[r²SCAN+rVV10] GaCaLiF₆ [P3̄1c]: net magnetization = 0.00 μ_B/atom
[r²SCAN] V5Al4 [I4/mmm], (110) surface: H adsorption energy (r2SCAN) = -0.93 eV, Cl adsorption energy (r2SCAN) = -2.08 eV, r2SCAN adsorption energy of H relative to that of Cl = 1.15 eV
[r²SCAN] TbNi2Ge2 [I4/mmm], (105) surface, no spin: specific surface energy = 1.37 J/m^2
[r²SCAN] W₈FeSr₁₂O₃₆ [P1̄], non-spin-polarized: volume per atom = 12.9 Å3/atom
[HSE] cesium bismuth bromide perovskite: computed lowest direct bandgap = 3.15 eV; vs measured: optical gap = 2.84 eV (spectroscopic ellipsometry)
[r²SCAN] Sr3Ir2O9 [R-3c]: computed lowest direct bandgap = 1.07 eV
[r²SCAN] Sm₂GeB₂O₈ [Pbcn]: G-modulus = 77 GPa, Young modulus = 197 GPa
[scattering in proportion to the density of states in r²SCAN with spin-orbit coupling] Au₂OsSc₈ [C2/m], temperature: 300: undoped Seebeck coefficient at 300 K (scattering rate proportional to the DOS) = 21 μV K⁻¹
[r²SCAN] CdCuAgSiTe₄ [I4̄], neutral vacancy on the Cu sublattice (V_Cu): change in net magnetic moment per vacancy = 0.00 μ_B
[r²SCAN] CuZr₄Ge(332) [P4/mcc]: specific surface energy = 1.86 J/m^2
[an estimate of Ce³⁺'s light (r²SCAN+U ΔSCF and a learned potential's force constants)] Ga₃MgLaO₇ [Cmm2]: estimated Stokes shift of the Ce³⁺ emission = 0.52 eV, estimated PL linewidth of each Ce(III) doublet component at T = 300 K = 301 meV
[GGA-PBEsol] B2 NiGa [Pm-3m], (211) surface, no spin: specific surface energy = 1.46 J/m^2
[HSE] thortveitite-type cadmium pyrovanadate: computed energy band gap = 3.95 eV
[r²SCAN+U, scaled to measurement] ZnMg₂O₃ [P3̄m1]: photoluminescence (PL) emission energy of divalent manganese from r2SCAN with a Hubbard U correction = 1.75 eV
[r²SCANh] AlTe8Se7O32 [P1]: computed band gap including spin-orbit coupling = 1.48 eV, crystal density = 4.62 g/cm3, energy above the lowest-energy combination of other phases = 76 meV atom⁻¹
[r²SCAN] InNaTe₂ [Ibam]: volume per atom = 32.2 Å3/atom; vs measured: InNaTe2 (I4/mcm): volume = 31.53 Å³/atom (diffraction)